First-principles data

A Ti-for-Sc substitution (8-fold site) in Sc4AgZnGa2 (R-3m) (substitution level 1/16) was studied in HSE06, where its density of states within about 0.4 eV of the Fermi level equals 0.442 states/eV per atom, its spin polarisation near the Fermi level equals -4.88 % and its largest spin moment on one atom equals 1.439 μB. A Rh-for-Mo substitution (site 2 of 2) in beta′-MoO3 (substitution level 1/8) was studied in r2SCAN, where its net spin moment of the cell equals 3 μB and its largest spin moment on one atom equals 0.902 μB. Within r2SCAN, the (010) facet of SrH2PbO2Br2 (Cm) (d_slab = 4.0 Å) is found to have a distance between the film's outermost nuclei of 5.649 Å and a shortest distance between two atoms of 0.958 Å. Within r2SCAN, a neutral Si-site vacancy in TaNbSi2P2 (P4mm) (supercell size: 24 atoms) is found to have a density of states within about 0.4 eV of the Fermi level of 0.300 states/eV per atom. Within r2SCAN, Cd substituting for Ca in CaHfNi2 (P4/mmm) (12.5% Cd) is found to have a lattice constant a of 3.213 Å, a lattice constant c of 6.810 Å, a mean distance from the doped site to its 14 nearest neighbours of 3.109 Å and a change in volume per atom of -1.522 %. Within r2SCAN, Sc5Te4 (I4/m) is found to have a lattice constant a of 11.05 Å and a lattice constant c of 4.051 Å. A Sn-for-Al substitution (site 1 of 3) in ZrGa2-type TiAl2 (substitution level 1/24) was studied in r2SCAN, where its lattice constant a equals 3.935 Å, its lattice constant b equals 12.15 Å, its lattice constant c equals 3.993 Å, its mean distance from the doped site to its 12 nearest neighbours equals 2.865 Å and its change in volume per atom equals 1.355 %. A neutral K interstitial in CsKSeF6 (P312) (27-atom cell, from the pure elements) was studied in PBEsol+D3, where its formation energy equals -1.40 eV. TaV2W2Si10 (I4/mmm) was studied in HSE06, where its density of states within about 0.4 eV of the Fermi level equals 0.222 states/eV per atom. Within LDA, Sc substituting for Y (next to 2 B and 4 Se) in Y5BSe4 (I4/m) (1 in 15) is found to have a density of states within about 0.4 eV of the Fermi level of 0.347 states/eV per atom. Within PBEsol, Cu2HfP2 (P-3m1) is found to have a density of states within about 0.2 eV of the Fermi level of 0.131 states/eV per atom. Within r2SCAN, SrCaNi4F12 (C2/m) is found to have a largest spin moment on one atom of 1.756 μB, a median energy of the optical transitions of 13.61 eV and an energy of mixing from SrNi2F6 and CaNi2F6 in the P-31m structure of 5.638 meV/atom. Within HSEsol, the (110) facet of RuRhAl2 (Fm-3m) (d_slab = 4.2 Å) (remark: doubtful) is found to have a density of states within about 0.2 eV of the Fermi level of 0.469 states/eV per atom. Within r2SCAN, the (010) surface of ZrNbNiP (P21/m) (7.1 Å film) is found to have a surface energy of 2.40 J/m2. Within TM, Pt substituting for Pd in PdAuIn2 (P4/mmm) (1 in 8) is found to have a density of states within about 0.4 eV of the Fermi level of 0.275 states/eV per atom. WMoPd4 (P4/mmm) was studied in HSE06, where its density of states within about 0.4 eV of the Fermi level equals 0.588 states/eV per atom. Within TASK, the (100) facet of Rh4Pt5 (I4/mmm) (d_slab = 8.2 Å) is found to have a density of states within about 0.2 eV of the Fermi level of 1.712 states/eV per atom. Ag substituting for Zn in chalcopyrite ZnSnAs2 (I-42d) (1 in 8) was studied in r2SCAN, where its calculated gap between filled and empty levels equals 0.000 eV. Within PBEsol, DyNbO4 (C2/c) is found to have a magnetic moment of 0.83 μB/atom. Within r2SCAN, Sc4SiSe3 (I4/mmm) is found to have a density of states within about 0.4 eV of the Fermi level of 0.389 states/eV per atom. Within r2SCAN+D3(BJ), Ga substituting for Ge in NaGeSbO5 (C2/c) (1 in 6) is found to have a net spin moment of the cell of 1 μB and a largest spin moment on one atom of 0.239 μB. The (010) surface of RhAsS (Pmn21) (9.4 Å film) was studied in r2SCAN, where its mean distance to the nearest neighbour equals 2.290 Å, its distance between the film's outermost nuclei equals 8.862 Å and its shortest distance between two atoms equals 2.233 Å. The (010) facet of Al4CO4 (Cmc21) (d_slab = 8.6 Å) was studied in HSE06@PBE, where its calculated smallest direct gap equals 2.196 eV. Within r2SCAN, the (110) surface of PtNi2CuAl4 (P4mm) (4.1 Å film) is found to have a mean distance to the nearest neighbour of 2.469 Å, a distance between the film's outermost nuclei of 2.249 Å and a shortest distance between two atoms of 2.405 Å. A Cs-for-Ba substitution (9-fold site) in Ba3SrPt2O9 (P-3m1) (substitution level 1/6) was studied in r2SCAN, where its density of states within about 0.4 eV of the Fermi level equals 0.682 states/eV per atom. Within PBEsol, CaZn2GaAl (Imm2) is found to have a lowest optical phonon at the zone centre (negative if imaginary) of 101.6 cm⁻¹. Within r2SCAN+D3(BJ), Mo5Si3 (C2/c) is found to have a density of states within about 0.4 eV of the Fermi level of 0.596 states/eV per atom. LiBi4Nb3O14 (C2/c) was studied in vdW-DF3-opt1, where its calculated widest gap near the Fermi level equals 2.702 eV and its calculated gap between filled and empty levels equals 2.702 eV. In the lab, it shows a band gap of 3.0 eV (UV-visible spectra). Within PBEsol+DMFT, the (110) facet of MgSc3Fe2 (P4/mmm) (d_slab = 6.6 Å) is found to have a largest lasting moment of a d shell in the paramagnet of 1.330 μB, a largest instantaneous moment of a d shell of 2.080 μB and a mass enhancement of the quasiparticles of 2.123. Within BEEF-vdW, Ti3Sn2N5 (C2/m) (remark: doubtful: it includes the strain energy of another functional's geometry) is found to have a formation energy of -0.54 eV/atom. Within r2SCAN, V5Ru6Si (Cmmm) is found to have a formation energy of -0.42 eV/atom. RuGeSi (P4/nmm) was studied in BLYP, where its bulk modulus equals 111 GPa.